Q: What does HSE06 hybrid DFT give for Sc6In4GaSn in I4/mmm?
A: The V/N is 22 Å3/atom.

Q: What does r2SCAN meta-GGA give for BeZn3SeTe3 in Pmm2?
A: The V/N is 25 Å3/atom.

Q: What does DFT (PBEsol) give for PdAu2InSb in P3m1?
A: The V/N is 21 Å3/atom.

Experimentally, ScAs (Fm-3m) has a volume of 20.39 Å³/atom (diffraction).
Task: estimate the DFT (PBEsol) result for B1 ScAs.
Answer: V/N 20 Å3/atom

Q: What does PBEsol+U give for CuZn2AlTe4 in I-42m?
A: The V/N is 27 Å3/atom.

Task: estimate the optPBE-vdW result for Zr3S3SeTe2 in Cm.
Answer: V/N 27 Å3/atom

Q: What does DFT-LDA give for HgZn4Se2Te3 in R3m?
A: The V/N is 26 Å3/atom.

Q: What does r2SCAN meta-GGA give for AgAsSe in P-3m1?
A: The V/N is 26 Å3/atom.